Q: What does DFT (PBE) give for tetragonal NiRuAl₂ (P4/mmm, No. 123) (remark: doubtful: the cell and its end members may not have kept one structure)?
A: The ΔE_mix vs. Pm3̄m RuAl and Pm3̄m NiAl is -71.44 meV atom⁻¹.

As measured, RbH (Fm-3m) has a = 6.037 Å (X-ray diffraction) and a density of 2.6 g/cm³ (rock salt, direct determination).
Task: estimate the DFT (PBEsol) result for rock-salt rubidium hydride.
Answer: lattice parameter a 5.907 angstrom, theoretical density 2.787 g/cm3, nearest-neighbor distance averaged over all atoms 2.953 angstrom and closest atom–atom distance 2.953 angstrom

Q: What does DFT (PBE) give for a (001) slab of orthorhombic Ti₂NbCN₂ (Immm, No. 71) (4.6 Å thick)?
A: The γ_surf is 2.50 J m-2.

Q: What does PET-OMAD-S+D3(BJ) (machine-learned potential) give for monoclinic ordered AlAs₀.₂₅P₀.₂₅Sb₀.₅ (Pm, No. 6)?
A: The formation energy from the elements is -0.21 eV per atom.

Task: estimate the revTPSS result for neutral Si_Ge (site 1 of 2) in monoclinic ordered Sn₀.₂₅Ge₀.₅Si₀.₂₅O₂ (P2, No. 3) (24-atom cell, chemical potentials of the pure elements) (remark: doubtful: it includes the strain energy of another functional's geometry).
Answer: formation energy -2.82 eV

Q: What does optB88-vdW give for W4S7Se (P3m1)?
A: The calculated largest eigenvalue gap in the neighborhood of the Fermi level is 0.733 eV and the calculated E_gap (HOMO-LUMO) is 0.733 eV.

When Co (P63/mmc) is measured, the ordered moment is 1.71 μB (powder, for Co).
Q: What does DFT (PBEsol) give for hcp Co (P63/mmc)?
A: The spin polarisation of the electronic states near the Fermi level is -55.22 % and the maximum local spin moment is 1.656 μB.

Task: estimate the DFT (PBEsol) result for orthorhombic Fe₂CoPd (Pmma, No. 51).
Answer: volume 12.1 Å3/atom

Task: estimate the r2SCAN+rVV10 result for a two-dimensional structure of monoclinic manganese phosphorus trisulfide (MnPS₃) (C2/m, No. 12) (number of layers: 1) (remark: not the ground state).
Answer: energy of cleavage 0.26 J m-2

Q: What does DFT (PBEsol) give for F_O (next to 1 Nb and 2 V) in orthorhombic VNbO₄ (Imm2, No. 44) (12.5% F doping)?
A: The lattice parameter a is 3.924 angstrom, the unit-cell edge length b is 5.954 angstrom, the unit cell dimension c is 9.288 angstrom, the average bond length at the dopant site (3 nearest neighbors) is 2.128 angstrom and the volumetric strain based on volume per atom is 3.054 %.

Task: estimate the WC result for orthorhombic ScBi₃O₄S₂ (Amm2, No. 38) (remark: doubtful: it includes the strain energy of another functional's geometry).
Answer: ΔE_mix vs. I4/mmm Bi₂O₂S and I4/mmm Sc₂O₂S 30.72 meV atom⁻¹

Task: estimate the DFT (PBEsol) result for a (110) slab of beta-silicon carbide (9.3 Å slab, dangling bonds saturated with H).
Answer: electron affinity χ 3.02 eV

Q: What does DFT (PBEsol) give for a (110) slab of tetragonal niobium phosphide (NbP) (I4₁md, No. 109) (7.0 Å thick) (remark: doubtful: it includes the strain energy of another functional's geometry)?
A: The γ_surf is 2.51 J m-2.

Task: estimate the DFT (PBE) result for orthorhombic ZrNb₂C₃ (Immm, No. 71).
Answer: N(E) within ~0.4 eV of E_F 0.327 states/eV per atom, directionally averaged bare plasma frequency 5.953 eV, orientation-averaged ρλ product 9.869 10⁻¹⁶ Ω m² and ΔE_mix vs. Fm3̄m ZrC and Fm3̄m NbC -7.441 meV atom⁻¹

Q: What does DFT (PBE) give for the (010) surface of CaLaCu4Ge4 (C2/m) (6.3 Å film)?
A: The N(E) within ~0.2 eV of E_F is 0.476 states/eV per atom.

Q: What does DFT (PBEsol) give for tetragonal ZrGeSb (P4/nmm, No. 129)?
A: The lattice parameter a is 3.782 angstrom, the unit cell dimension c is 8.595 angstrom, the theoretical density is 7.718 g/cm3, the nearest-neighbor distance averaged over all atoms is 2.822 angstrom and the closest atom–atom distance is 2.674 angstrom.